Calculations on SrNi4PtSi3 in Cmcm with r2SCAN meta-GGA yield a volume of 14.8 Å³/atom.
With r2SCAN meta-GGA, we obtain for BaPtO3 in C2/m a volume of 15.4 Å³/atom.
With r2SCAN+U, we obtain for monoclinic Rb$_3$Co$_4$O$_8$ in C2, #5 a volume of 17.2 Å³/atom.
Calculations on Ra3As2S8 in R-3c with r2SCAN+rVV10 yield a volume of 32.2 Å³/atom.
With HSE06 hybrid DFT, we obtain for Ba8Hf3Nb4O24 in P-3m1 a volume of 14.4 Å³/atom.
With DFT (PBE), we obtain for tetragonal ErBi$_2$O$_4$Br in P4/mmm, #123 a volume of 17.7 Å³/atom. As measured, it has a volume of 17.02 Å³/atom (diffraction).
Calculations on cubic RbBaIrH$_6$ in F-43m, #216 with r2SCAN meta-GGA yield a volume of 15.1 Å³/atom.
With r2SCAN+U, we obtain for monoclinic KNaNi$_2$O$_4$ in Cm, #8 a volume of 10.8 Å³/atom.
With r2SCANh, we obtain for rhombohedral Mg$_2$TiGeO$_6$ in R3, #146 a volume of 9.9 Å³/atom.
Calculations on Pb5Te4Se in I4/mmm with r2SCAN+rVV10 yield a volume of 33.2 Å³/atom.
With r2SCAN+U, we obtain for Li2Fe3O5 in C2/m a volume of 9.4 Å³/atom.
Calculations on orthorhombic Au$_2$PbP$_2$ in Cmcm, #63 with r2SCAN+rVV10 yield a volume of 20.8 Å³/atom. In experiments on Au2PbP2 (Cmcm), the volume is 20.64 Å³/atom (diffraction).